DFT results

## chalcopyrite zinc germanium arsenide, +3.6% biaxial strain in the (001) plane, other dimensions held
DFT (PBEsol) results
remark: without LO-TO splitting
highest zone-center phonon: 245 cm-1
experiment: unstrained ZnGeAs2 (I-42d): highest zone-centre phonon 276 cm⁻¹ (room-temperature micro-Raman)

## SrZrSi₂O₇ [No. 63]
rigid-ion Morse (force field) results
shear modulus (Hill average): 42.86 GPa
Young's modulus (Hill average): 115.2 GPa
Poisson's ratio (Hill average): 0.344
longitudinal speed of sound in a polycrystal: 6.749 km/s
transverse speed of sound in a polycrystal: 3.288 km/s
elastic Debye temperature: 465.2 K

## cadmium oxide [No. 225], -2.25% biaxial strain in the (110) plane, other dimensions held
DFT (r2SCAN) results
remark: without LO-TO splitting
highest zone-center phonon: 324 cm-1
experiment: unstrained CdO (rocksalt, Fm-3m): highest zone-centre phonon 262 cm⁻¹ (infrared measurements)

## TiRh₂Al₃ [No. 123], +1.5% biaxial strain in the (001) plane, other dimensions held
HISS results
lowest optical phonon at the zone centre (negative if imaginary): 114.3 cm⁻¹

## CaAgF4 [I4/mcm]
r2SCAN+SOC results
density of states within about 0.4 eV of the Fermi level: 0.443 states/eV per atom

## MoZrSnSe₆ [No. 146]
hybrid DFT (HSE06) results
remark: doubtful: the gap is so narrow that the bands may be inverted
electron effective mass: 0.73 m_e

## TiPtAl [No. 194], +2.4% uniaxial strain along [11-20], other dimensions held
EAM (force field) results
energy relative to the unstrained cell: 5.153 meV/atom
uniaxial stress, positive in tension: 4.158 GPa

## Rb2CaMgAs2 [P-4m2]
DFT (PBEsol) results
lowest optical phonon at the zone centre (negative if imaginary): 62.91 cm⁻¹

## CaZn₂PCl₃ [No. 6]
DFT (PBEsol) results
elastic Debye temperature: 218.5 K

## lithium hydrogen selenide [No. 9], -1.6% uniaxial strain along [001]
DFT (r2SCAN) results
volume: 18.1 Å³/atom

## gold [No. 139]
SevenNet-0 (machine-learned potential) results
volume: 18.4 Å³/atom
experiment: Au (Fm-3m): volume 16.88 Å³/atom (293 K, diffraction)

## Sc₂Te₂Se [No. 9], +3% shear strain between [010] and [001]
evGW0@r2SCAN results
calculated smallest direct gap: 1.869 eV

## YGaN2 [P-4m2]
DFT (PBEsol) results
hole mass (harmonic mean over directions): 1.371 m_e
shear modulus (Hill average): 32.55 GPa
Young's modulus (Hill average): 90.53 GPa
elastic constant C11: 226.3 GPa
elastic constant C12: 68.63 GPa

## Ti₃Mn₂Fe [No. 123], -3% biaxial strain in the (001) plane
PET-OMat-S (machine-learned potential) results
lowest optical phonon at the zone centre (negative if imaginary): 113.7 cm⁻¹

## TlSbBr₆ [No. 12]
DFT (PBEsol) results
density: 4.551 g/cm³
mean distance to the nearest neighbour: 2.683 Å
lattice constant a: 10.26 Å
lattice constant b: 8.287 Å
lattice constant c: 8.348 Å
β of the conventional cell: 124.1 °

## hafnium trisulfide [No. 11], +1% uniaxial strain along [100]
rVV10 results
calculated band gap: 1.18 eV
experiment: unstrained HfS3 (ZrSe3 type, P21/m): optical gap 1.95 eV (diffuse reflectance spectroscopy)